## Sn₃Ge₂SiN₈ (Pm)
r²SCAN results
mean atomic volume: 14 A^3/atom

## HgZn3Se2Te2 (Pm)
LDA results
remark: doubtful: the gap is so narrow that the bands may be crossed or inverted
theoretical smallest direct gap: 0.048 eV

## YGa2N3 (P-3m1), on the lattice of YSc2N3
r²SCAN+rVV10 results
direction-averaged hole mass mh (harmonic mean): 0.652 m_e

## Na₂SO (P31m)
LDA results
theoretical smallest direct gap: 1.363 eV

## Co₇Nb₄Ge₆ (Im-3m)
GGA-PBEsol results
theoretical band gap: 0.0 eV

## BaPbHf2O6 (P4/mmm), +3.6% shear strain between [100] and [001]
GGA-PBEsol results
remark: doubtful
direction-averaged hole mass mh (harmonic mean): 1.486 m_e

## PdPtFeMn (Cmmm), +1% biaxial strain in the (001) plane
SevenNet-0 (machine-learned potential) results
remark: doubtful: it relaxed to a cell whose proportions differ from the given one's by over 8%
mean atomic volume: 13 A^3/atom

## rock-salt NaBr, -1.5% biaxial strain in the (111) plane
PBE+SOC results
theoretical smallest direct gap: 4.052 eV
lab value: unstrained NaBr (Fm-3m): band gap 7.1 eV